{"compound": "bismuth antimonate (BiSbO4)", "space_group": "No. 14", "method": "SevenNet-0 (machine-learned potential)", "wavenumber of the lowest-lying optical phonon at the Brillouin zone centre (negative if imaginary) [cm^-1]": 38.72}
{"compound": "CuSnO3", "space_group": "R32", "method": "MACE-MPA-0 (machine-learned potential)", "E_f [eV per atom]": -1.2}
{"compound": "Cd2 S3 Si2 Te3", "space_group": "No. 12", "method": "rev-vdW-DF2", "V/N [Å3/atom]": 24}
{"compound": "As1 Cl1 Ga1 Li1", "space_group": "No. 24", "system": "at 6 GPa", "method": "RPBE", "V/N [Å3/atom]": 21}
{"compound": "Ga1 Te4 V1", "space_group": "No. 10", "system": "-1.5% uniaxial strain along [001]", "method": "PBE+D3(BJ)", "average DOS within approximately ±0.4 eV of the Fermi level [states/eV per atom]": 0.604, "maximum local spin moment [Bohr magnetons]": 1.133}
{"compound": "B1 In1 P1 Sb1", "space_group": "No. 25", "method": "r2SCAN+rVV10", "remark": "doubtful", "Fermi velocity averaged over the Fermi surface [10⁵ m/s]": 6.723}
{"compound": "Ni2Cu3Al3", "space_group": "P4mm", "system": "at 10 GPa", "method": "PBEsol", "average DOS within approximately ±0.2 eV of the Fermi level [states/eV per atom]": 0.374}
{"compound": "Hg1 Se1 Te1 Zn1", "space_group": "No. 160", "system": "+2.4% biaxial strain in the (0001) plane", "method": "Stillinger-Weber (force field)", "wavenumber of the lowest-lying optical phonon at the Brillouin zone centre (negative if imaginary) [cm^-1]": 56.15}
{"compound": "ordered Zr0.5Ti0.5Se2", "space_group": "No. 115", "system": "at 3 GPa", "method": "PBEsol", "V/N [Å3/atom]": 21, "experiment": "Zr0.5Ti0.5Se2 (P2/m) at ambient pressure: volume = 23.13 Å³/atom (diffraction)"}
{"compound": "wurtzite gallium(III) nitride", "method": "HSE06", "calculated band gap [eV]": 2.8, "experiment": "band gap = 3.4 eV (wurtzite, optical)"}
{"compound": "ordered Sc0.6Al0.4N", "space_group": "No. 12", "system": "-1.5% biaxial strain in the (100) plane", "method": "PBEsol", "remark": "doubtful: the gap is so narrow that the bands may be inverted", "harmonic mean of the directional hole effective masses [m_e]": 0.409}
{"compound": "Co2 Ge1 Ni2 Si3", "space_group": "No. 6", "system": "-1.5% biaxial strain in the (001) plane", "method": "PBEsol", "average DOS within approximately ±0.2 eV of the Fermi level [states/eV per atom]": 0.384}
{"compound": "As2 Pt2 Sr1", "space_group": "No. 129", "method": "PBEsol", "E_f [eV per atom]": -0.8}
{"compound": "Br1 P1 Sn1", "space_group": "No. 156", "method": "TPSS", "remark": "doubtful", "harmonic mean of the directional hole effective masses [m_e]": 0.630}
{"compound": "Cd2 O6 Ti1 Zr1", "space_group": "No. 123", "method": "PBEsol", "V/N [Å3/atom]": 13}
{"compound": "CuAu-ordered GaP0.5As0.5", "system": "-0.5% biaxial strain in the (001) plane", "method": "HSE06@PBE", "calculated min. direct gap [eV]": 1.621, "experiment": "GaP0.5As0.5 (alloy, F-43m): smallest direct gap = 2.04 eV (polycrystal, 1e+17 carriers per cm³, 300 K, electroreflectance)"}
{"compound": "As1 Cd2 Cl1", "space_group": "No. 156", "system": "-3.6% biaxial strain in the (0001) plane", "method": "PBEsol+D3(BJ)", "remark": "without LO-TO splitting", "highest phonon wavenumber at q = 0 (without LO–TO splitting) [cm^-1]": 257}
{"compound": "Al1 Cd2 Pd1", "space_group": "No. 6", "method": "PBE", "average DOS within approximately ±0.2 eV of the Fermi level [states/eV per atom]": 0.357}
{"compound": "N1 Nb1 Ta1", "space_group": "No. 8", "system": "+1.5% biaxial strain in the (001) plane", "method": "PBE", "average DOS within approximately ±0.2 eV of the Fermi level [states/eV per atom]": 0.367}
{"compound": "C8 Ta7 Zr1", "space_group": "No. 10", "method": "PBEsol", "calculated band gap [eV]": 0.0}
{"compound": "YSc2AlN4", "space_group": "I4/mmm", "method": "PBEsol", "Voigt–Reuss–Hill shear modulus [GPa]": 141.0, "isotropic Young's modulus in the Voigt–Reuss–Hill (VRH) scheme [GPa]": 343.1, "elastic stiffness c11 [GPa]": 356.3, "elastic stiffness c12 [GPa]": 91.44, "elastic stiffness c13 [GPa]": 123.7}
{"compound": "S2 Sn1 Zn1", "space_group": "No. 160", "system": "on the lattice of SnZnSe2", "method": "rev-vdW-DF2", "average nearest-neighbor distance ⟨d_NN⟩ [Å]": 2.522, "avg. NN distance at the S site (3 neighbors) [Å]": 2.525}
{"compound": "Al3 B3 N4 Sb2", "space_group": "No. 156", "method": "PET-OMat-S (machine-learned potential)", "remark": "doubtful: it includes the strain energy of another functional's geometry", "E_f [eV per atom]": 0.0}
{"compound": "rock-salt ZrN", "space_group": "Fm-3m", "method": "PBEsol", "average DOS within approximately ±0.2 eV of the Fermi level [states/eV per atom]": 0.329, "Fermi velocity averaged over the Fermi surface [10⁵ m/s]": 10.30, "Voigt–Reuss–Hill shear modulus [GPa]": 159.6, "isotropic Young's modulus in the Voigt–Reuss–Hill (VRH) scheme [GPa]": 400.0, "elastic stiffness c11 [GPa]": 589.2, "elastic stiffness c12 [GPa]": 110.4, "experiment": "shear modulus = 157 GPa (cubic rocksalt), Young's modulus = 510 GPa (fcc), C11 = 471 GPa (295 K, neutron scattering), C12 = 88 GPa (295 K, neutron scattering)"}
{"compound": "Mo5CrN6", "space_group": "C2/m", "method": "LDA", "average DOS within approximately ±0.4 eV of the Fermi level [states/eV per atom]": 0.553}
{"compound": "rock-salt tin antimonide", "space_group": "No. 225", "method": "PBE", "unit cell dimension a [Å]": 6.177, "crystal density [g/cc]": 6.777, "average nearest-neighbor distance ⟨d_NN⟩ [Å]": 3.088, "experiment": "a = 6.14 Å (NaCl type), density = 6.94 g/cm³ (B1)"}
{"compound": "zinc-blende cadmium sulphide", "system": "at 8 GPa", "method": "GW (G₀W₀@PBE)", "calculated band gap [eV]": 2.4, "experiment": "CdS (zincblende, F-43m) at ambient pressure: band gap = 2.4 eV (300 K, direct)"}
{"compound": "face-centered cubic Pm", "method": "optB88-vdW", "average DOS within approximately ±0.2 eV of the Fermi level [states/eV per atom]": 1.383, "Fermi velocity averaged over the Fermi surface [10⁵ m/s]": 4.509, "Voigt–Reuss–Hill shear modulus [GPa]": 21.25, "isotropic Young's modulus in the Voigt–Reuss–Hill (VRH) scheme [GPa]": 54.72, "elastic stiffness c11 [GPa]": 59.35, "elastic stiffness c12 [GPa]": 34.67}
{"compound": "Cu1 W1", "space_group": "No. 123", "system": "-1% biaxial strain in the (001) plane", "method": "PBEsol", "strain perpendicular to the (001) plane [%]": 1.454}
{"compound": "CuGaAsCl", "space_group": "I212121", "method": "PBE", "remark": "doubtful: the gap is so narrow that the bands may be inverted", "harmonic mean of the directional hole effective masses [m_e]": 0.956}
{"compound": "Ba1 Cu1 O3 Sr1", "space_group": "No. 44", "system": "-0.75% biaxial strain in the (001) plane", "method": "PBEsol", "average DOS within approximately ±0.2 eV of the Fermi level [states/eV per atom]": 0.120, "strain energy [meV per atom]": 1.112, "direction-averaged in-plane stress σ_ip (positive for tension) [GPa]": -1.362}
{"compound": "O1 Se7 Ta4", "space_group": "No. 156", "method": "LDA", "V/N [Å3/atom]": 19}